DFT results

We ran PET-MAD-S 1.6 (machine-learned potential) on tantalum(V) oxide (space group Cmmm) (-0.5% biaxial strain parallel to (010)) and found that its elastic strain energy is 1.089 meV/atom and its average in-plane stress (σxx + σyy)/2 (tensile > 0) is -2.553 GPa.

When magnesium tin nitride (space group P3m1) is calculated with PET-OMat-S (machine-learned potential), the lowest Γ-point phonon frequency excluding acoustic modes (imaginary reported as negative) is 129.1 cm⁻¹.

When Ta2NbTi2C5 (space group R3m) (uniaxial strain ∥ [1-100]: -2%) is calculated with GGA-PBEsol, the D(E) averaged from about 0.2 eV below to about 0.2 eV above EF is 0.297 states/eV per atom, the elastic strain energy is 6.762 meV/atom and the uniaxial normal stress (compression negative) is -10.34 GPa.

When HfZrSr2O6 (space group I4/m) (+1.5% biaxial strain parallel to (110)) is calculated with PET-OMat-S (machine-learned potential), the elastic strain energy is 6.702 meV/atom and the average in-plane stress (σxx + σyy)/2 (tensile > 0) is 4.960 GPa.

When CuMgO2 (space group P-6m2) is calculated with PBE+D3(BJ), the D(E) averaged from about 0.2 eV below to about 0.2 eV above EF is 0.462 states/eV per atom and the average Fermi velocity is 2.877 10⁵ m/s.

We ran GGA-PBE on iridium and found that its cell volume per atom is 14.5 Å^3/atom. In the lab, it shows a volume of 14.15 Å³/atom (diffraction).

When B1 lanthanum monoarsenide (uniaxial strain ∥ [111]: -0.5%) is calculated with revPBE+D3(BJ) (remark: doubtful), the D(E) averaged from about 0.2 eV below to about 0.2 eV above EF is 0.115 states/eV per atom.

We ran SevenNet-0 (machine-learned potential) on GaNiAs (space group F-43m) and found that its formation energy is -0.29 eV/atom.

When B2 ZnAu (space group Pm-3m) is calculated with GGA-PBEsol, the D_calc is 14.15 g cm⁻³, the avg. NN distance rNN is 2.714 Å, the unit-cell parameter a is 3.134 Å and the average Zn-site bond length (8 nearest neighbors) is 2.714 Å. As measured, it has a = 3.146 Å (B2 (CsCl type)).

When MoW2HfN4 (space group P-3m1) is calculated with MACE-MPA-0 (machine-learned potential), the cell volume per atom is 10.6 Å^3/atom.

When tricobalt tetraoxide (space group Fd-3m) is calculated with PW91, the magnetic moment is 0.00 μB/atom.

When In5Ga2PAs6 (space group R3m) (+1.5% biaxial strain in the (0001) plane, other dimensions held) is calculated with SevenNet-0 (machine-learned potential), the elastic strain energy is 4.219 meV/atom and the average in-plane stress (σxx + σyy)/2 (tensile > 0) is 1.556 GPa.

We ran r²SCAN on Zn2RhLi (space group Fm-3m) and found that its formation energy is -0.42 eV/atom.

When TaTiC2 (space group P2/m) (uniaxial strain ∥ [001]: -1.5%) is calculated with PET-OMAD-S (machine-learned potential), the cell volume per atom is 10.4 Å^3/atom.

When Ti2WHfO8 (space group Cmmm) (uniaxial strain ∥ [100]: -2%) is calculated with r²SCAN, the magnetic moment is 0.17 μB/atom.

We ran LDA on CsCl-type ruthenium monoaluminide and found that its cell volume per atom is 12.9 Å^3/atom. Experiment gives RuAl (Pm-3m) a volume of 13.39 Å³/atom (diffraction).